compound & space group & functional & remark & volume per atom [Å^3/atom] & measured \\
\hline
AgAu8Cu6 & R-3 & PET-MAD-S 1.6 (machine-learned potential) & - & 16.4 & - \\
tetragonal Ti$_{2}$TaZn intermetallic & P4/mmm & DFT-PBEsol & - & 16.0 & - \\
monoclinic Pd$_{2}$AuAg$_{2}$In$_{2}$ intermetallic & C2/m & DFT-PBEsol & - & 17.3 & - \\
tetragonal barium manganese oxide Ba$_{2}$MnO$_{4}$ & I4/mmm & DFT-r2SCAN & not the ground state & 14.6 & - \\
hexagonal hafnium tungsten nitride HfWN$_{2}$ & P-6 & BEEF-vdW & - & 11.7 & - \\
chalcopyrite CuInSe$_{2}$ & - & DFT (LDA) & - & 23.6 & volume 24.30 Å³/atom (293 K, diffraction) \\
V3Te2Se4 & Cm & r2SCAN+D3(BJ) & - & 21.3 & - \\
TiNbMoCu & F-43m & DFT-PBEsol & - & 15.2 & - \\
orthorhombic ordered Sr$_{0.5}$Ca$_{0.5}$PtSi$_{0.5}$Ge$_{2.5}$ & Amm2 & DFT-PBEsol & - & 19.5 & - \\
cubic Ti$_{3}$Pt intermetallic & Pm-3n & rev-vdW-DF2 & - & 15.7 & volume 15.91 Å³/atom (diffraction) \\
orthorhombic ordered Ga$_{0.5}$Al$_{0.5}$P$_{0.25}$Sb$_{0.75}$ & Pmm2 & r2SCAN+D3(BJ) & - & 26.3 & - \\
monoclinic ordered Zr$_{0.75}$Ti$_{1.25}$Si & Pm & PET-OMat-S (machine-learned potential) & - & 17.2 & - \\
orthorhombic tantalum tungsten sulfide TaWS$_{4}$ & Pmma & optPBE-vdW & - & 19.6 & - \\
monoclinic La$_{2}$PdZn intermetallic & P2$_{1}$/m & DFT-r2SCAN & - & 26.7 & - \\
rhombohedral Pt$_{3}$Ag$_{2}$ intermetallic & R-3m & DFT-r2SCAN & - & 15.9 & - \\
tetragonal ordered PbSe$_{0.4}$Te$_{0.6}$ & I4/mmm & DFT-HSE06 & - & 32.6 & - \\
UCoGe & Pnma & MACE-MPA-0 (machine-learned potential) & - & 17.1 & - \\
monoclinic barium indium bismuth antimonide Ba$_{3}$In$_{2}$BiSb$_{3}$ & Cm & MACE-MPA-0 (machine-learned potential) & - & 37.7 & - \\
SnSi8C & Cm & DFT-r2SCAN & - & 19.1 & - \\
tetragonal Nb$_{2}$W intermetallic & I4/mmm & SG4 & - & 16.8 & - \\
monoclinic ordered IrAsTe$_{0.5}$Se$_{0.5}$ & P2$_{1}$ & DFT-PBEsol & - & 18.6 & - \\
Sr6SiGeO2 & Pmn21 & DFT-r2SCAN & - & 25.8 & - \\
orthorhombic RhPt$_{5}$ intermetallic & Cmmm & PET-MAD-S 1.6 (machine-learned potential) & - & 15.1 & - \\
trigonal CsRbMgCrH$_{6}$ & P3m1 & DFT (LDA) & - & 15.4 & - \\
Sc4CSe3 & I4/mmm & PET-OMat-S (machine-learned potential) & - & 19.0 & - \\
orthorhombic yttrium scandium indium nitride YSc$_{2}$InN$_{4}$ & Imma & DFT-PBEsol & - & 12.3 & - \\
Hf2TiRu6Fe3C3 & C2/m & PET-OMat-S (machine-learned potential) & - & 12.6 & - \\
monoclinic MgZn$_{5}$STe$_{5}$ & Pm & DFT-HSE06 & - & 28.0 & - \\
monoclinic lithium tin fluoride Li$_{2}$SnF$_{6}$ & C2/m & PET-MAD-S 1.6 (machine-learned potential) & - & 10.6 & - \\
monoclinic TlHfS$_{2}$Cl & P2$_{1}$/m & DFT-PBEsol & - & 25.5 & - \\
triclinic barium copper oxide Ba$_{2}$Cu$_{2}$O$_{3}$ & P-1 & DFT-HSE06 & - & 21.3 & - \\
Ca2Pd3 & Cmce & PET-OMat-S (machine-learned potential) & - & 21.7 & - \\